Calculated properties

Q: What does HSE give for tetragonal RhCdSi2 (P4/nmm, #129)?
A: The calculated energy gap is 0.00 eV.

Task: estimate the HSE06+D3 result for C8H4N2 (P21/c) (at 0.5 GPa).
Answer: V/N 10.9 Å3/atom
When C8H4N2 (P21/c) at ambient pressure is measured, the volume is 11.77 Å³/atom (293 K, diffraction).

Q: What does SevenNet-l3i5 (machine-learned potential) give for rhombohedral CaSrCsO6Br (R3, #146)?
A: The formation enthalpy is -1.27 eV per atom.

Task: estimate the BEEF-vdW result for monoclinic SnV2HfS8 (P2/m, #10) (remark: doubtful: it relaxed to a cell whose proportions differ from the given one's by over 8%).
Answer: magnetic moment per atom 0.15 μB/atom